Calculated properties

formula  space group  observed  method  remark  top optical phonon [cm⁻¹]
LiMgBO₃ (lithium magnesium borate)  P6₃/m, #176  -  r2SCAN  without LO-TO splitting  1246
Cl2 O3 Po1 Zn2  P2₁/m, #11  -  r2SCAN+rVV10  without LO-TO splitting  705
O8 Sc1 V2 Y1  I4̄m2, #119  -  r2SCAN  without LO-TO splitting  941
BaCl2  P-62m  -  r2SCAN+rVV10  without LO-TO splitting  227
Ba2 O5 W1  P4mm, #99  -  r2SCAN  without LO-TO splitting  778
trirutile LiTaWO₆  -  -  r2SCAN  without LO-TO splitting  980
B2 F7 Rb1  Cm, #8  -  r2SCAN+rVV10  without LO-TO splitting  1229
B1 Be1 Cu5 F16 Li1  P1, #1  -  PBEsol+U  without LO-TO splitting  1129
Cl4 K2 O1 Se1  P4mm, #99  -  r2SCAN  without LO-TO splitting  939
MgIn₂Se₄ (magnesium indium selenide)  P4̄2m, #111  -  r2SCAN  without LO-TO splitting  290
K2 O6 Ti1 U1  Fm3̄m, #225  -  r2SCAN  without LO-TO splitting  822
Ba(SCN)₂ (barium thiocyanate)  C2/m, #12  -  r2SCAN  without LO-TO splitting  2103
Li5I2Br3  C2/m  -  r2SCAN+D4  without LO-TO splitting  318
InZrTaN4  Ima2  -  r2SCAN  without LO-TO splitting  777
Bi2 Ge1 Te4  R3̄m, #166  highest zone-centre phonon 152 cm⁻¹ (single crystal, 300 K, Raman scattering)  r2SCAN+rVV10  without LO-TO splitting  153
Ca1 Nb1 O6 V1  P1, #1  -  PBEsol  without LO-TO splitting  883